Simulation summary

In the lab, Mo0.5W0.5Se2 (monolayer, P63/mmc) shows an optical gap of 1.57 eV (monolayer, 300 K, photoluminescence). Calculations on WMoSe4 in Pmmn with AM05 yield a calculated band gap of 0.8 eV.